Simulation summary

Ba2TiSnO6 (barium titanium tin oxide) [#123], -2.25% biaxial strain parallel to (110) / PET-MAD-S 1.6+D3(BJ) (machine-learned potential) / average volume per atom: 13 A^3/atom
BaSrTi2O6 (barium strontium titanium oxide) [#225], +1% biaxial strain parallel to (110) / PET-OMat-S+D3(BJ) (machine-learned potential) / average volume per atom: 13 A^3/atom
ilmenite-type LiNbO3 [R-3] / WC / average volume per atom: 11 A^3/atom; vs lab value: volume 11.26 Å³/atom (diffraction)
B11 TiAg [#129], uniaxial strain ε = -1.5% along [100] / EAM (force field) / average volume per atom: 18 A^3/atom; vs lab value: unstrained TiAg (P4/mmm): volume 17.17 Å³/atom (diffraction)
C54 TiSi2 / PET-OMat-S (machine-learned potential) / average volume per atom: 14 A^3/atom; vs lab value: volume 14.14 Å³/atom (diffraction)
Cd2ZnTe3 [P3m1] / DFT-r2SCAN / average volume per atom: 33 A^3/atom
Na2CuNbO4 [P-6m2] / MACE-MPA-0 (machine-learned potential) / average volume per atom: 14 A^3/atom
GaAl2N3 [Cmc21] / DFT-PBEsol / average volume per atom: 11 A^3/atom